compound & space group & system & experimental value & method & remark & E$_{f}$ [eV/atom] \\
\hline
β-N$_{4}$Si$_{3}$ & - & - & formation enthalpy -828 kJ/mol (powder, 298.15 K, fluorine combustion calorimetry) & RPBE & doubtful: it includes the strain energy of another functional's geometry & -0.9 \\
monoclinic InNa$_{5}$S$_{4}$ & P2$_{1}$/m, no. 11 & - & - & MACE-MPA-0 (machine-learned potential) & - & -1.0 \\
tetragonal Al$_{2}$BaNb$_{2}$O$_{12}$Sr$_{3}$ & I4mm, no. 107 & - & - & DFT (PBEsol) & - & -3.0 \\
Janus SSeSn & P3m1, no. 156 & 2D sheet, 1-layer & - & DFT-LDA & - & -0.4 \\
orthorhombic AlIn$_{2}$N$_{4}$Y & Cmmm, no. 65 & - & - & PET-OMat-S (machine-learned potential) & - & -0.5 \\
orthorhombic GaInLi$_{2}$O$_{4}$ & C222$_{1}$, no. 20 & - & - & PBE+D3(BJ) & doubtful: it includes the strain energy of another functional's geometry & -1.9 \\
triclinic B$_{4}$LiNa$_{3}$O$_{8}$ & P1, no. 1 & - & - & DFT (PBEsol) & - & -2.3 \\
monoclinic Cl$_{4}$Cs$_{2}$Hg & P2$_{1}$, no. 4 & - & - & DFT (PBEsol) & - & -1.5 \\
ScSbSeTe2 & R3m & sheet, 1 layer & - & optB88-vdW & doubtful: it includes the strain energy of another functional's geometry & -0.7 \\
tetragonal Al$_{4}$NiZn & I422, no. 97 & - & - & r2SCAN meta-GGA & doubtful: it includes the strain energy of another functional's geometry & -0.2 \\
rhombohedral ordered HgSe$_{0.5}$Te$_{0.5}$ & R3m, no. 160 & - & - & PET-MAD-S 1.6 (machine-learned potential) & - & -0.2 \\
Ni2GeSi & Pmn21 & - & - & DFT (PBEsol) & - & -0.5 \\
rhombohedral CoFeSi$_{4}$ & R$\bar{3}$m, no. 166 & - & - & DFT (PBEsol) & - & -0.5 \\
tetragonal C$_{3}$NbTaTi & I4mm, no. 107 & - & - & r²SCAN+rVV10 & doubtful: it includes the strain energy of another functional's geometry & -0.8 \\
monoclinic O$_{3}$PdSe & P2$_{1}$/m, no. 11 & 2D sheet, 1-layer & - & SevenNet-0 (machine-learned potential) & doubtful: it includes the strain energy of another functional's geometry & -0.6 \\
Si3GeC2 & Pm & - & - & PW91 & doubtful: it includes the strain energy of another functional's geometry & 0.3 \\